Simulation summary

At the DFT-LDA level, the (11-20) surface of Si3CGe2 (P3m1) (3.6 Å film) shows a calculated smallest direct gap of 0.711 eV. At the HSE06@PBE level, the (100) face of HfO₄Sn (Cmmm, #65) (6.8 Å thick film) shows a calculated smallest direct gap of 3.496 eV. At the HSE06@PBE level, a sheet of SnF4 (I4/mmm) (2 layers) shows a calculated smallest direct gap of 6.270 eV. At the r2SCAN meta-GGA level, the (001) face of Mg₂O₃Zn (I4/mmm, #139) (19.0 Å thick film) shows a calculated smallest direct gap of 3.890 eV. According to HSE06@PBE, a sheet of 3R-MoS₂ (3-layer slab) has a calculated smallest direct gap of 2.135 eV. According to HSE06 hybrid DFT, the (100) face of BaTe₃ (P4̄2₁m, #113) (11.9 Å thick film) has a calculated smallest direct gap of 1.564 eV. At the HSE06 hybrid DFT level, the (110) face of chalcopyrite As₂GeMg (4.2 Å thick film) shows a calculated smallest direct gap of 1.793 eV. At the DFT (PBE) level, the (112̄0) face of wurtzite InN (P6₃mc, #186) (3.6 Å thick film) shows a calculated smallest direct gap of 1.278 eV. In experiments on bulk InN (P63mc), the band gap is 0.7 eV (photoluminescence). According to LAK, diamond-cubic Ge (Fd3̄m, #227) has a calculated smallest direct gap of 0.320 eV. According to r2SCAN meta-GGA, the (001) face of HfNb₂O₆ (P4₂/mnm, #136) (17.9 Å thick film) (remark: doubtful: the cells may differ in a second way, such as a distortion that only some of them made, so their differences needn't come from the stated change) has a calculated smallest direct gap of 0.714 eV. At the DFT-LDA level, the (001) face of high-temperature clinoenstatite (MgO₃Si) (C2/c, #15) (4.9 Å thick film) shows a calculated smallest direct gap of 3.402 eV. Experiment gives bulk MgO3Si (enstatite, Pbca) a band gap of 8.8 eV (300 K, normal-incidence specular reflectance). At the DFT (PBEsol) level, the (112̄0) face of GaInP₂ (P3m1, #156) (8.0 Å thick film) shows a calculated smallest direct gap of 1.778 eV. Experiment gives bulk Ga0.5In0.5P (alloy, F-43m) a band gap of 1.98 eV.